Crystal & Symmetry & Case & experiment & Functional & Remark & Result \\
\hline
Ba2Au5Ge3 & P-4m2 & neutral Au vacancy (site 2 of 4), 30-atom cell & - & DFT-PBEsol & - & average DOS within approximately ±0.4 eV of the Fermi level 0.365 states/eV per atom \\
InGa6As7 & Imm2 & antimony substitutional on arsenic (SbAs) (site 4 of 4), 1 out of 14 & - & DFT-HSE06 & - & calculated largest eigenvalue gap in the neighborhood of the Fermi level 1.035 eV; calculated energy gap between occupied and unoccupied states 1.035 eV \\
TaRhCuGa & F-43m & (110) surface, 4.3 Å film & - & DFT-HSE06 & - & calculated band gap 0.00 eV \\
Zr2InN MAX phase & - & sulfur substitutional on nitrogen (SN), 1 out of 8 & - & HSEsol & - & average DOS within approximately ±0.4 eV of the Fermi level 0.334 states/eV per atom \\
Zr2Pd2InSb & I-42d & copper substitutional on palladium (CuPd), 1 out of 8 & - & DFT-HSE06 & - & calculated energy gap between occupied and unoccupied states 0.000 eV \\
CaTiP2O8 & C2/m & neutral phosphorus self-interstitial (P_i), supercell of 36 atoms & - & DFT-HSE06 & - & maximum atomic displacement in the host lattice 0.583 angstrom \\
HfRh2Al5 & I4/mmm & (100) slab, 10.1 Å thick layer & - & optPBE-vdW & doubtful: it includes the strain energy of another functional's geometry & specific surface energy 1.85 J/m^2 \\
ordered Mg0.4Zn0.6Se0.8Te0.2 & R3m & - & - & SOGGA & - & ΔEf -0.70 eV/atom \\
BaTl2Cr2O8 & R-3m & neutral vacant oxygen site (VO) (2-fold site), supercell of 26 atoms & - & DFT-PBEsol & - & calculated largest eigenvalue gap in the neighborhood of the Fermi level 0.879 eV; calculated energy gap between occupied and unoccupied states 0.239 eV \\
samarium orthoferrite & Pnma & - & a = 5.592, b = 7.708, c = 5.399 Å (296 K, diffraction, on the paper's own axes), density 7.257 g/cm³ (perovskite, from unit-cell volume) & DFT-PBEsol & - & unit-cell parameter a 5.328 angstrom; b-axis lattice constant 7.544 angstrom; lattice constant c 5.331 angstrom; density 7.880 g/cm^3; mean distance to the closest neighbouring atom 2.008 angstrom; smallest interatomic separation 1.910 angstrom \\
BaRh2Zn2 & I4/mmm & (100) slab, 6.7 Å thick layer & - & HISS & - & calculated band gap 0.00 eV \\
MgHg2Zn2Te5 & R3m & (11-20) surface, 6.7 Å film & - & HISS & doubtful: it includes the strain energy of another functional's geometry & specific surface energy 0.27 J/m^2 \\
Co2PtNi3Al6 & P2/m & (100) slab, 6.1 Å thick layer & - & DFT-PBEsol & doubtful & average DOS within approximately ±0.2 eV of the Fermi level 0.541 states/eV per atom \\
Pb3SnO6 & R-3 & - & - & MACE-MPA-0 (machine-learned potential) & without LO-TO splitting & highest phonon wavenumber at q = 0 (without LO–TO splitting) 616 cm⁻¹ \\
Ba3SrPt3 & R-3 & neutral strontium self-interstitial (Sr_i), supercell of 28 atoms & - & DFT-HSE06 & - & average DOS within approximately ±0.4 eV of the Fermi level 0.412 states/eV per atom \\
Ti3Ir2CuGaAl2 & Amm2 & (010) slab, 12.4 Å thick layer & - & vdW-DF-C09 & - & average DOS within approximately ±0.2 eV of the Fermi level 0.704 states/eV per atom \\
Mg2Mo3O8 & P6_3mc & zirconium substitutional on magnesium (ZrMg) (4-fold site), 1 out of 4 & - & DFT-HSE06 & doubtful: this method may have relaxed the cell to another structure than the given one & calculated largest eigenvalue gap in the neighborhood of the Fermi level 0.836 eV; calculated energy gap between occupied and unoccupied states 0.218 eV \\
LiTl2TiCl6 & - & (10-10) film, about 12 Å thick (on the ordered crystal's own axes) & - & DFT-HSE06 & doubtful & electron affinity χ 3.22 eV \\
GaSi2P & I-42d & - & - & PET-OMat-S+D3(BJ) (machine-learned potential) & - & C44 68.16 GPa; Poisson's ratio (Hill) 0.235; empirically estimated Vickers hardness 8.234 GPa; speed of sound (longitudinal, polycrystalline) 6.904 km/s; polycrystalline shear wave velocity 4.064 km/s; ΘD (elastic) 496.3 K \\
AgInBi & F-43m & - & - & PET-OMAD-S (machine-learned potential) & - & atomic volume 26.0 Å^3/atom \\
Ti2InN MAX phase & - & (11-20) slab, 6.1 Å thick layer & - & DFT-r2SCAN & - & mean distance to the closest neighbouring atom 2.223 angstrom; slab thickness between the outermost nuclei 4.694 angstrom; smallest interatomic separation 1.938 angstrom \\
Hf4PtS10 & C2/m & two-dimensional (2D) nanosheet, thickness 1 layer & - & vdW-DF-C09 & - & calculated band gap 1.20 eV \\
RhSn2 & I4/mcm & - & - & r²SCAN+rVV10 & - & average DOS within approximately ±0.4 eV of the Fermi level 0.345 states/eV per atom \\
SrRhPdP2 & I-4m2 & (100) slab, 6.2 Å thick layer & - & DFT-r2SCAN & - & mean distance to the closest neighbouring atom 2.497 angstrom; slab thickness between the outermost nuclei 4.550 angstrom; smallest interatomic separation 2.317 angstrom \\